Calculations on Nb2VMoCr8 (P-4m2) with MS-PBEl yield a N(E) within ~0.4 eV of E_F of 1.147 states/eV per atom.
With r2SCAN, we obtain for a neutral Al-on-Ti antisite in TiAgAl3 (R3m) (35-atom cell, from the pure elements) a defect formation energy of -0.17 eV.
Calculations on CsK3Ta3BiO12 (R-3m) with MACE-MPA-0 (machine-learned potential) yield a G_H of 95.98 GPa, an E_VRH of 233.4 GPa, a max. Γ phonon freq. (computed cell) of 771.4 cm⁻¹, a ν (Hill average) of 0.216, a longitudinal sound speed in the polycrystalline material of 6.109 km s⁻¹ and a transverse sound velocity v_t of the polycrystalline aggregate of 3.677 km s⁻¹.
Calculations on a scandium substitutional on arsenic (ScAs) (6-fold site) in alpha-As2Te3 (1 out of 12) with rVV10 yield a computed width of the largest electronic gap close to E_F of 0.466 eV and a computed gap between the highest occupied and lowest unoccupied levels of 0.466 eV. When undoped As2Te3 (C2/m) is measured, the band gap is 1.0 eV (298 K).
With BEEF-vdW, we obtain for a neutral hydrogen interstitial defect (H_i) in MgSc2InN (P4/mmm) (30-atom supercell, elemental reference states) (remark: doubtful: it includes the strain energy of another functional's geometry) a defect formation energy of 0.33 eV.
Calculations on Au2In2BiSb (P-4m2) with LAK yield a N(E) within ~0.4 eV of E_F of 0.325 states/eV per atom.
Calculations on WCo3Al2 (P4/mmm) with HSE06 yield a N(E) within ~0.2 eV of E_F of 0.169 states/eV per atom.
With r2SCAN, we obtain for a neutral hydrogen interstitial defect (H_i) in Cu9ZnGa2 (P4/mmm) (48-atom supercell, elemental reference states) a defect formation energy of 0.57 eV.
Calculations on a tin substitutional on gallium (SnGa) in ordered Zr2Ga0.5Al0.5 (P4/mcc) (1 out of 4) with PET-MAD-S 1.6 (machine-learned potential) yield a substitution energy of 0.16 eV.
Calculations on the (11-20) surface of InGa3PAs3 (R3m) (4.0 Å film) with HSE06 yield a surface energy per unit area of 0.48 J/m2.
Calculations on a neutral P vacancy (site 1 of 3) in Sr2CuNi3P4 (P-4m2) (30-atom cell, from the pure elements) with PET-OMat-S (machine-learned potential) yield a defect formation energy of 1.28 eV.
With HSE06, we obtain for CaTi2Ga4 (I4/mmm) a computed E_g of 0.00 eV.
Calculations on K3NbSe2Te2(110) (Fmm2) (12.1 Å thin film) with PBEsol yield a conduction band minimum below the vacuum level of 3.76 eV.
Calculations on a manganese substitutional on titanium (MnTi) (next to 8 Ga and 4 Ti) in Ti3Ga5 (Pmmm) (1 out of 12) with r2SCAN yield a substitution energy of 0.82 eV.
With r2SCAN, we obtain for Ga3NAsSb (Cm) a length of lattice vector a of 12.76 angstrom, a b-axis length of 3.835 angstrom and a c-axis lattice parameter of 5.391 angstrom.
Calculations on Cu2CdGeS4 (I-42m) with PBEsol yield a harmonic average of the effective mass of holes over crystal directions of 0.211 m0, a G_H of 29.08 GPa, an E_VRH of 77.88 GPa, a second-order elastic constant C11 of 106.6 GPa and a second-order elastic constant C12 of 72.44 GPa.
Calculations on a neutral vacant carbon site (Va_C) (next to 1 Nb and 5 Ta) in ordered Ta1.5Nb0.5VC3 (P4mm) (cell size N_atoms = 48) with LDA yield a N(E) within ~0.4 eV of E_F of 0.455 states/eV per atom.
With HSE06, we obtain for ordered PbS0.5Se0.5(100) (P4/nmm) (13.0 Å thin film) a computed smallest valence-to-conduction band gap at the same k-point of 1.539 eV. In the lab, bulk PbS0.5Se0.5 (alloy, Fm-3m) shows a band gap of 0.33 eV (300 K).
Calculations on Cs2NaMnH6 (P-3m1) with PBEsol yield a formation energy per atom of -0.17 eV/atom.
With LDA, we obtain for MgPb4S4Se (Imm2) an electron effective mass m* of 0.19 m0.
With r2SCAN, we obtain for a neutral nitrogen antisite on the carbon site (NC) in Ti6CN (P-31c) (48-atom supercell, elemental reference states) a defect formation energy of -2.31 eV.
With r2SCAN, we obtain for a nitrogen substitutional on oxygen (NO) (site 2 of 2) in ordered MgW0.5Mo0.5O3 (R3) (1 out of 24) a substitution energy of 2.39 eV.
Calculations on a neutral vacant tellurium site (VTe) (next to 2 Ga and 1 In) in InGaTe3 (P1) (30-atom supercell, elemental reference states) with mBEEF (remark: doubtful: it includes the strain energy of another functional's geometry) yield a defect formation energy of 2.16 eV.
Calculations on a film with its surfaces parallel to the (110) planes of CaP3 (roughly 11 Å in thickness, outermost P sites occupied by Sb) with PBEsol yield a N(E) within ~0.2 eV of E_F of 0.480 states/eV per atom.
With WC, we obtain for Cu2C3S3 (P-1) a N(E) within ~0.4 eV of E_F of 0.232 states/eV per atom.
Calculations on HfMn4As2(001) (P42/mnm) (9.4 Å thin film) with HSE06 yield a computed E_g of 0.00 eV.
With HSE06, we obtain for MnPSe4 (C2/m) a computed E_g of 0.00 eV.
With MACE-MPA-0 (machine-learned potential), we obtain for Zn2VO4 (Fd-3m) a G_H of 45.29 GPa, an E_VRH of 123.7 GPa, a second-order elastic constant C11 of 193.0 GPa, a second-order elastic constant C12 of 134.3 GPa, a second-order elastic constant C44 of 60.57 GPa and a max. Γ phonon freq. (computed cell) of 693.4 cm⁻¹.
Calculations on La3Cu2Zn7 (C2/m) with r2SCAN yield a formation energy per atom of -0.30 eV/atom.
Calculations on LaY5As6(010) (C2/m) (12.3 Å thin film) with optB88-vdW yield a N(E) within ~0.2 eV of E_F of 0.242 states/eV per atom.
With HISS, we obtain for a 2D sheet of NiRe2O8 (P-3m1) (layer number N = 1) a valence band maximum below the vacuum level of 10.26 eV.
Calculations on an oxygen substitutional on nitrogen (ON) (site 2 of 3) in Nb2Mo2CN3 (P2/m) (1 out of 12) with r2SCAN yield a substitution energy of -0.78 eV.